HfSSe in P-3m1, sheet, 4 layers
functional: HSE03
calculated minimum vertical band gap: 2.135 eV

TiSnS3Se in P3m1, neutral S-site vacancy (site 2 of 3), 24-atom simulation cell, +1.6% equibiaxial strain parallel to (0001)
functional: PBE+D3(BJ)
remark: doubtful: the moment doesn't fit the electron count, so bands are partly filled on this k-mesh
calculated largest gap near EF: 0.212 eV
calculated energy of the lowest unoccupied state relative to the highest occupied state: 0.000 eV

ZrTi2N3 in Immm, (0 1 0) slab, 4.4 Å slab
functional: r2SCAN
remark: doubtful: it includes the strain energy of another functional's geometry
γ_surf: 1.51 J m⁻²

PbSe in Cmcm
functional: rev-vdW-DF2
mean atomic volume: 28.7 Å3/atom
measured: PbSe (Fm-3m): volume 28.71 Å³/atom (diffraction)